DFT results

cinnabar (mercuric sulfide) by PET-MAD-S 1.6+D3(BJ) (machine-learned potential) -> shear modulus (Hill average) 13.98 GPa, Young's modulus (Hill average) 35.94 GPa, elastic constant C11 43.26 GPa, elastic constant C12 14.12 GPa, elastic constant C13 21.38 GPa, elastic constant C33 54.84 GPa; vs measured: C11 = 35 GPa (α (cinnabar)), C12 = 7.02 GPa (cinnabar, single crystal), C13 = 8.66 GPa (α (cinnabar), single crystal, constant electric field), C33 = 48.6 GPa (α (cinnabar))
L10 PdFe in P4/mmm by CHGNet 0.3.0 (machine-learned potential) (remark: doubtful: it relaxed to a cell whose proportions differ from the given one's by over 8%) -> volume 14 Å³/atom
monoclinic Pt2SSe3 in C2/m by SevenNet-0 (machine-learned potential) (remark: doubtful: it includes the strain energy of another functional's geometry) -> formation energy -0.3 eV/atom
Ti7NbN8 in C2/m, -2% uniaxial strain along [100] by PBEsol -> density of states within about 0.4 eV of the Fermi level 0.414 states/eV per atom, energy relative to the unstrained cell 4.843 meV/atom, uniaxial stress, positive in tension -8.116 GPa
LiGaSe2 in Cm by optB86b-vdW -> calculated band gap 0.0 eV; vs measured: LiGaSe2 (Pna21): band gap = 3.57 eV
tetragonal Nb3V3C4 in P4mm, at 2.5 GPa by PBEsol -> density of states within about 0.2 eV of the Fermi level 0.787 states/eV per atom, spin polarisation near the Fermi level -8.36 %, largest spin moment on one atom 0.413 μB
CdZn5SeTe5 in P3m1 by Stillinger-Weber (force field) -> bulk modulus 53 GPa
B1 indium(III) antimonide, +1% uniaxial strain along [111] by r2SCAN -> volume 28 Å³/atom; vs measured: unstrained InSb (F-43m): volume = 33.85 Å³/atom (diffraction)
monoclinic Rb2KMnO3 in C2/m by r2SCAN -> largest spin moment on one atom 3.530 μB
LiAgO in P-42m by SevenNet-0 (machine-learned potential) (remark: without LO-TO splitting) -> highest zone-center phonon frequency 712 cm-1
monoclinic InGaAl4N6 in Cm by revPBE -> mean electron effective mass 0.25 m_e
ZnCd3Se4 in I-42m, -0.8% uniaxial strain along [110] by CHGNet 0.3.0+D3(BJ) (machine-learned potential) -> volume 25 Å³/atom
tetragonal MnFeNi6 in P4/mmm, +3% uniaxial strain along [001] by SevenNet-0 (machine-learned potential) -> energy relative to the unstrained cell 3.811 meV/atom, uniaxial stress, positive in tension 3.807 GPa
hexagonal Fe2Mo in P6_3/mmc, +1% biaxial strain in the (10-10) plane by EAM (force field) -> energy relative to the unstrained cell 2.875 meV/atom, mean in-plane stress, positive in tension 3.477 GPa
monoclinic MgMnCo2Ag2 in P2_1/m, -0.75% uniaxial strain along [001] by SevenNet-l3i5 (machine-learned potential) -> volume 15 Å³/atom
tetragonal HfSi5Ge6 in P-4m2 by PBEsol -> density of states within about 0.4 eV of the Fermi level 0.233 states/eV per atom
monoclinic Si5GeN8 in Pm, +3% biaxial strain in the (001) plane, other dimensions held by PBE0@PBE -> calculated smallest direct gap 5.793 eV
L12 ScPd3 by PBEsol -> elastic constant C44 97.18 GPa, Poisson's ratio (Hill average) 0.315, longitudinal speed of sound in a polycrystal 5.179 km/s, transverse speed of sound in a polycrystal 2.692 km/s, elastic Debye temperature 360.9 K
hexagonal BaFe2Al9 in P6/mmm, -0.5% biaxial strain in the (0001) plane by PBE -> strain normal to the (0001) plane 0.431 %
hexagonal HfZrAu2Al2 in P-62m by PBEsol -> density 10.96 g/cm³, mean distance to the nearest neighbour 2.679 Å, lattice constant a 6.779 Å, lattice constant c 8.196 Å, mean distance from the Au site to its first shell of neighbours 2.756 Å
K2ScCuI6 in Fm-3m by PBEsol -> calculated band gap 1.5 eV
tetragonal TiVO4 in P-42_1m, +1.5% biaxial strain in the (100) plane by MACE-MPA-0 (machine-learned potential) -> energy relative to the unstrained cell 4.155 meV/atom, mean in-plane stress, positive in tension 4.293 GPa
trigonal HfMoSi in P3m1 by PBE (remark: doubtful: it includes the strain energy of another functional's geometry) -> formation energy -0.1 eV/atom
orthorhombic tridymite (SiO2) in C2221, +2% biaxial strain in the (100) plane by BKS (force field) -> energy relative to the unstrained cell 3.253 meV/atom, mean in-plane stress, positive in tension 1.779 GPa
rhombohedral Hf4ZrC5 in R-3m, -2.25% biaxial strain in the (0001) plane by LDA -> density of states within about 0.2 eV of the Fermi level 0.144 states/eV per atom
orthorhombic Li2BiNbO6 in Amm2 by AM05 -> volume 15 Å³/atom
Ag3Fe in Fm-3m by PBE -> volume 17 Å³/atom
monoclinic FeCr2S2Se2 in C2/m, -0.8% biaxial strain in the (001) plane by PBE -> lattice constant a 12.56 Å, lattice constant b 3.464 Å, lattice constant c 6.206 Å, density 5.264 g/cm³, mean distance to the nearest neighbour 2.430 Å, shortest distance from Se to its first shell of neighbours 2.468 Å
monoclinic Hf2ZrTiO8 in P2/m, +1.5% uniaxial strain along [001], other dimensions held by SevenNet-0+D3(BJ) (machine-learned potential) -> energy relative to the unstrained cell 2.117 meV/atom, uniaxial stress, positive in tension 3.701 GPa
corundum-type rhodium sesquioxide by r²SCAN+D3(BJ) (remark: without LO-TO splitting) -> highest zone-center phonon frequency 635 cm-1
tetragonal MoAl2 in P4/mmm, +0.75% biaxial strain in the (001) plane by PBE -> density of states within about 0.2 eV of the Fermi level 0.503 states/eV per atom, mean Fermi velocity 4.061 10⁵ m/s, energy relative to the unstrained cell 1.297 meV/atom, mean in-plane stress, positive in tension 1.423 GPa
tetragonal Ta2CN in P4/nmm, +3% biaxial strain in the (100) plane by PBE -> lattice constant c 9.211 Å, density 14.05 g/cm³, mean distance to the nearest neighbour 2.222 Å, shortest distance from C to its first shell of neighbours 2.209 Å, longest distance from C to its first shell of neighbours 2.244 Å, strain normal to the (100) plane -2.075 %